We ran r2SCAN meta-GGA on tetragonal YGeSe (No. 139) and found that its mean Bader charge (Y) is 1.85 e, its mean Bader charge (Ge) is -0.55 e and its mean Bader charge (Se) is -1.30 e.
When Y2ZrInN (P4/mmm) is calculated with r2SCAN meta-GGA, the plasma frequency is 3.24 eV, the rms Fermi velocity is 4.71 ×10⁵ m/s, the resistivity times mean free path is 22.5 ×10⁻¹⁶ Ω m², the lowest plasma frequency is 3.23 eV, the highest plasma frequency is 3.24 eV and the resistivity times mean free path along best axis is 21.6 ×10⁻¹⁶ Ω m².
We ran r2SCAN+rVV10 on monoclinic C4H14Cl4CuN2 (No. 14) and found that its site moments (Cu) is 0.58 μB.
When tetragonal NbPdGa2 (No. 123) is calculated with r2SCAN meta-GGA, the states at the Fermi level per eV per atom of its element (Nb 4d) is 0.90, the states at the Fermi level per eV per atom of its element (Pd 4d) is 0.21, the states at the Fermi level per eV per atom of its element (Ga 4s) is 0.043 and the states at the Fermi level per eV per atom of its element (Ga 4p) is 0.20.
We ran r2SCAN meta-GGA on tetragonal Ca2Au2Sn (No. 127) and found that its plasma frequency is 4.82 eV, its rms Fermi velocity is 8.09 ×10⁵ m/s, its resistivity times mean free path is 17.9 ×10⁻¹⁶ Ω m², its lowest plasma frequency is 4.21 eV, its highest plasma frequency is 5.84 eV and its resistivity times mean free path along best axis is 12.4 ×10⁻¹⁶ Ω m².
When rhombohedral Ca4ScTa3N8 (No. 166) is calculated with r2SCAN meta-GGA, the nearest neighbours (Ta–N) is 2.15 Å, the nearest neighbours (Sc–N) is 2.23 Å and the nearest neighbours (Ca–N) is 2.40 Å.
When tetragonal La2Rh4AlGe3 (No. 115) is calculated with r2SCAN meta-GGA, the mean Bader charge (La) is 1.59 e, the mean Bader charge (Rh) is -1.15 e, the mean Bader charge (Al) is 1.62 e and the mean Bader charge (Ge) is -0.06 e.
When rhombohedral Mg2Sc3CrS8 (No. 166) is calculated with r2SCAN meta-GGA, the largest spin moment within a sphere is 2.80 μB.
We ran r2SCAN meta-GGA on Ti4SiN2 (Cmcm) and found that its reflectance (450 nm) is 43 %, its reflectance (550 nm) is 51 %, its reflectance (633 nm) is 55 % and its reflectance (650 nm) is 55 %.
When triclinic LiVHP2O7 (No. 2) is calculated with HSE06 hybrid DFT, the sizes of the largest moments within atomic spheres (V) is 2.27 μB.
We ran r2SCAN+rVV10 on C8H6N2O (P21/c) and found that its field gradient Vzz (O) is 19.5 ×10²¹ V/m², its field gradient's asymmetry (O) is 0.56, its quadrupole coupling size (O) is 12.0 MHz and its highest NQR line (O) is 3.43 MHz.
We ran r2SCAN meta-GGA on Nb4Cr2Ga3C3 (C2/c) and found that its largest spin moment within a sphere is 1.95 μB and its best other order less best altermagnet is -92 meV per magnetic atom.
When K2Mn2CrO6 (C2) is calculated with r2SCAN+U, the magnetisation is 0.16 T.
When YAg3Ti4O12 (Im-3) is calculated with r2SCAN meta-GGA, the electrons per atom (filled shells, O 2p) is 4.9 and the band centre from the Fermi level (filled shells, O 2p) is -3.85 eV.
When cubic Sr2ScVO6 (No. 225) is calculated with r2SCAN meta-GGA, the formation energy is -3.24 eV per atom.
When triclinic C15H14N2O (No. 2) is calculated with r2SCAN+rVV10, the hole mass (at 6° from b) is 4.8 m_e and the hole mass (at 6° from c) is 14 m_e.
We ran r2SCAN meta-GGA on CaLaIrCu (Amm2) and found that its volume is 23.8 Å³ per atom.
We ran r2SCAN+rVV10 on monoclinic LaZnCl5 (No. 15) and found that its formation energy is -2.12 eV per atom.
When monoclinic ordered Cs0.5Li0.5OsO4 (No. 12) is calculated with r2SCAN meta-GGA, the field gradient Vzz (Cs) is -9.72 ×10²¹ V/m², the field gradient's asymmetry (Cs) is 0.13, the quadrupole coupling size (Cs) is 0.807 MHz, the highest NQR line (Cs) is 0.173 MHz, the field gradient Vzz (Li) is -0.067 ×10²¹ V/m² and the field gradient's asymmetry (Li) is 0.11.
We ran r2SCAN meta-GGA on tetragonal SrMg4Ge3 (No. 123) and found that its shear modulus is 43.1 GPa, its Young's modulus is 102 GPa, its Poisson ratio is 0.18, its density is 3.70 g/cm³, its hydrostatic bulk modulus is 53.5 GPa and its universal anisotropy index is 0.08.
When monoclinic BaPdSn (No. 14) is calculated with r2SCAN meta-GGA, the states at the Fermi level is 0.22 per eV per atom.
We ran r2SCAN meta-GGA on KNa2YSi6O15 (Imma) and found that its volume is 13.6 Å³ per atom. In the lab, it shows a volume of 13.60 Å³/atom (diffraction).
We ran r2SCAN meta-GGA on orthorhombic Pd2AgAu5 (No. 55) and found that its formation energy is -0.10 eV per atom.
We ran r2SCAN meta-GGA on monoclinic MnNi2 (No. 12) and found that its nearest neighbours (Mn–Ni) is 2.47 Å and its nearest neighbours (Ni–Ni) is 2.47 Å.